{"formula": "SiO2", "sg": "P1", "case": "-3.6% biaxial strain in the (001) plane, other dimensions held", "xc": "PBE0@PBE", "computed direct gap E_g,dir [eV]": 8.398, "experimental value": "unstrained SiO2 (P42/mnm): optical gap = 8.75 eV (single crystal, 290 K, optical absorption threshold)"}
{"formula": "Ge4S2SeTe", "sg": "Cm", "xc": "rSCAN", "computed direct gap E_g,dir [eV]": 0.449}
{"formula": "AgInAsCl", "sg": "I2_12_12_1", "case": "+1% biaxial strain in the (001) plane", "xc": "HSE06@PBE", "computed direct gap E_g,dir [eV]": 1.191}
{"formula": "SnHgS2", "sg": "R3m", "xc": "HSE06@PBE", "computed direct gap E_g,dir [eV]": 1.691}
{"formula": "ZrTe2O8", "case": "free-standing 2D crystal, on the lattice of ZrMo2O8", "xc": "DFT (PBEsol)", "remark": "doubtful", "computed direct gap E_g,dir [eV]": 2.639}
{"formula": "SiI3", "sg": "C2/m", "xc": "HSE06@PBE", "computed direct gap E_g,dir [eV]": 3.675}
{"formula": "Ga4Te2SeS", "sg": "P3m1", "xc": "optB88-vdW", "computed direct gap E_g,dir [eV]": 0.444}
{"formula": "β-Ge3N4", "sg": "P63/m", "case": "-0.5% biaxial strain in the (0001) plane", "xc": "HSE06@PBE", "computed direct gap E_g,dir [eV]": 3.704}
{"formula": "Ge5SiN8", "sg": "R-3m", "xc": "revPBE", "computed direct gap E_g,dir [eV]": 2.324}
{"formula": "Mg2GaAl3O8", "sg": "Cm", "case": "+1.5% uniaxial strain along [010]", "xc": "DFT (LDA)", "computed direct gap E_g,dir [eV]": 3.348}
{"formula": "PbGe2Se3", "sg": "P-3m1", "case": "+1.6% biaxial strain in the (0001) plane, other dimensions held", "xc": "DFT (PBEsol)", "remark": "doubtful: the gap is so narrow that the bands may be crossed or inverted", "computed direct gap E_g,dir [eV]": 0.099}
{"formula": "Ga5P2As3", "sg": "R3m", "xc": "revPBE+D3(BJ)", "computed direct gap E_g,dir [eV]": 0.984, "experimental value": "GaAs0.6P0.4 (alloy, F-43m): band gap = 1.91 eV (300 K)"}
{"formula": "MgGeN2", "sg": "P3m1", "xc": "HSE06+D3(BJ)", "computed direct gap E_g,dir [eV]": 1.450, "experimental value": "MgGeN2 (Pna21): band gap = 4.28 eV (film, optical transmittance)"}
{"formula": "AlPS4", "sg": "P-42c", "xc": "GW (G₀W₀@PBE)", "computed direct gap E_g,dir [eV]": 4.427}
{"formula": "InGaP2", "sg": "P3m1", "case": "+1.8% shear strain between [1-100] and [11-20]", "xc": "DFT (r2SCAN)", "computed direct gap E_g,dir [eV]": 0.961, "experimental value": "unstrained Ga0.5In0.5P (alloy, F-43m): band gap = 1.85 eV (direct)"}
{"formula": "AlB2N3", "sg": "Amm2", "xc": "PBE0@PBE", "computed direct gap E_g,dir [eV]": 5.194}
{"formula": "SrHfN2", "sg": "P4/nmm", "case": "at 20 GPa", "xc": "DFT (LDA)", "computed direct gap E_g,dir [eV]": 1.107}
{"formula": "SnSi2Ge3", "sg": "Imm2", "case": "-0.5% uniaxial strain along [001]", "xc": "DFT (PBEsol)", "computed direct gap E_g,dir [eV]": 0.524}
{"formula": "RbTlPtI6", "sg": "F-43m", "xc": "HSE06@PBE", "computed direct gap E_g,dir [eV]": 0.855}
{"formula": "W2MoS6", "sg": "Cm", "case": "-1.2% biaxial strain in the (001) plane", "xc": "PBE+D3(BJ)", "computed direct gap E_g,dir [eV]": 1.468}
{"formula": "GeSi3C3Sn", "sg": "C2", "case": "+1.5% biaxial strain in the (001) plane", "xc": "PBEsol0", "computed direct gap E_g,dir [eV]": 1.791}
{"formula": "Sb2O3", "sg": "P-3m1", "case": "at 3 GPa", "xc": "RPBE", "computed direct gap E_g,dir [eV]": 0.818, "experimental value": "Sb2O3 (Pccn) at ambient pressure: band gap = 3.32 eV (powder, UV-Vis diffuse reflectance)"}
{"formula": "MgScYO4", "sg": "Aem2", "case": "at 6 GPa", "xc": "PBE0", "computed direct gap E_g,dir [eV]": 6.082}
{"formula": "MoSeTe", "case": "sheet, +3.6% biaxial strain in its plane", "xc": "DFT (r2SCAN)", "computed direct gap E_g,dir [eV]": 0.978}
{"formula": "ScInO3", "sg": "R3c", "case": "-1.5% biaxial strain in the (0001) plane", "xc": "optB88-vdW", "computed direct gap E_g,dir [eV]": 2.799}
{"formula": "PbZrO3", "sg": "Pm-3m", "case": "on the lattice of PbTiO3", "xc": "TPSS", "computed direct gap E_g,dir [eV]": 2.399}
{"formula": "Ta3NbN4O4", "sg": "Cm", "case": "+3% biaxial strain in the (001) plane", "xc": "DFT (LDA)", "computed direct gap E_g,dir [eV]": 2.061}
{"formula": "CsTlPb2F6", "sg": "R3", "xc": "DFT (PBE)", "computed direct gap E_g,dir [eV]": 3.970}
{"formula": "MgCdGe2P4", "sg": "I-4", "case": "+1.2% biaxial strain in the (001) plane", "xc": "HSE06@PBE", "computed direct gap E_g,dir [eV]": 2.000}
{"formula": "HgZnSe2", "sg": "P3m1", "xc": "HSE03", "computed direct gap E_g,dir [eV]": 0.641}
{"formula": "CuScS2", "sg": "I-42d", "xc": "r2SCAN0", "computed direct gap E_g,dir [eV]": 3.360, "experimental value": "CuScS2 (P3m1): smallest direct gap = 2.3 eV (optical absorption)"}
{"formula": "double perovskite Sr2AlTaO6", "sg": "Fm-3m", "xc": "hybrid DFT (HSE06)", "computed direct gap E_g,dir [eV]": 5.085}